Simulation summary

## cubic perovskite CaMoO<sub>3</sub>
PET-OMat-S (machine-learned potential) results
atomic volume: 13.0 A^3/atom
measured: CaMoO3 (Pnma): volume 11.84 Å³/atom (diffraction)

## rhombohedral ordered Hf<sub>0.5</sub>Zr<sub>0.5</sub>O<sub>2</sub> (R-3m)
PBE results
atomic volume: 10.9 A^3/atom